First-principles data

VTiC in I-4m2, no. 119; MACE-MPA-0 (machine-learned potential); compression modulus: 168 GPa
Rb2SiH5F in I4mm, no. 107, neutral vacant H site (site 1 of 2), relative to the pure elements, supercell of 36 atoms; r2SCAN; formation enthalpy: 1.48 eV
CrBr2 in P42/mnm, (001) surface, 9.4 Å film; SevenNet-0 (machine-learned potential); E_surf: 0.46 J m⁻²
tetradymite-type Sb2SeTe2 in R-3m, In substituting for Sb, 1 in 14; r2SCAN+rVV10 (remark: doubtful: it includes the strain energy of another functional's geometry); substitutional energy: -0.76 eV
ordered Sn0.5Si1.5GeC in Fmm2, no. 42, (110) slab, thickness t = 12.3 Å; r2SCAN; E_surf: 0.87 J m⁻²
GeSiC in I-4m2, no. 119, (100) slab, thickness t = 5.0 Å; r2SCAN+D3(BJ); E_surf: 1.80 J m⁻²
Bi2Pb2S5 in P-3m1, no. 164; r2SCAN+rVV10; atomic volume: 26.2 A^3/atom
In2SrGe2O8 in P-3, no. 147; HLE17; average electron effective mass: 0.49 m_e
AlZr4 in I4/m, no. 87, (110) slab, thickness t = 19.8 Å; PBEsol; density of states within about 0.2 eV of the Fermi energy: 1.317 states/eV per atom
Cd4Se3Te in R3m, (11-20) surface, 6.6 Å film; HSE06; valence band maximum below the vacuum level: 6.02 eV
TiWMo2Se4Te4 in Cm; rev-vdW-DF2; density of states within about 0.4 eV of the Fermi energy: 0.436 states/eV per atom; mixing enthalpy with respect to C2/m WMoSe2Te2 and C2/m TiMoSe2Te2: 0.742 meV/atom
Nb3N2 in R-3c, no. 167, (10-11) slab, thickness t = 4.3 Å; HSE06; density of states within about 0.2 eV of the Fermi energy: 0.197 states/eV per atom
NbFePb2O6 in Fm-3m, no. 225; PBEsol+DMFT; calculated band gap: 2.60 eV [experiment: PbFe0.5Nb0.5O3 (perovskite, Cm): band gap = 2.67 eV (ceramic)]
In2ZnSSe3 in P1, no. 1, I substitutional on Se (site 2 of 3), on 1 of 15 sublattice sites; LDA (remark: doubtful: it includes the strain energy of another functional's geometry); substitutional energy: 0.86 eV
TlHfS2F in P21/m, (010) surface, 7.3 Å film; r2SCAN+SOC (remark: doubtful: it includes the strain energy of another functional's geometry); E_surf: 0.45 J m⁻²
SnCdCu2Te4 in I-42m, no. 121, Cr substitutional on Cu, on 1 of 8 sublattice sites; HSE06; calculated largest gap near EF: 0.337 eV; calculated HOMO-LUMO gap: 0.292 eV; cell spin magnetic moment: 5 μ_B; highest spin moment of any atom: 4.035 μ_B
PtPd2Te3Se3, neutral Pt-on-Te antisite in a sheet, 36-atom cell; HSE06; thickness excluding van der Waals radii: 2.774 angstrom; mean outward relaxation of the nearest neighbours around the defect: 0.006 angstrom; maximum host-atom displacement: 0.106 angstrom
Hf2ZrNbN4 in P4/mmm, neutral Nb-on-Zr antisite, 32-atom cell; PBEsol; density of states within about 0.4 eV of the Fermi energy: 0.377 states/eV per atom
CaAl2Te4, (100) film, about 12 Å thick (on the ordered crystal's own axes); MS-B86bl; valence band maximum below the vacuum level: 5.68 eV
BaBrI in P-62m, no. 189; DD-RSH-CAM; calculated band gap: 5.09 eV [experiment: BaBrI (Pnma): band gap = 5.58 eV (measured exciton peak)]
Mg4Ag3 in I4/mmm; MS-PBEl (remark: doubtful: it includes the strain energy of another functional's geometry); enthalpy of formation: -0.26 eV/atom
Ag12Zn3Ga in P4/mmm; r2SCAN+SOC; density of states within about 0.4 eV of the Fermi energy: 0.276 states/eV per atom
Ni7Zr4Ge6 in Im-3m, no. 229, Ga substitutional on Ge, on 1 of 12 sublattice sites; PET-OMat-S (machine-learned potential); substitutional energy: 0.13 eV
ordered Sr2PCl0.5Br0.5 in P2/m, no. 10; r2SCAN; enthalpy of formation: -1.90 eV/atom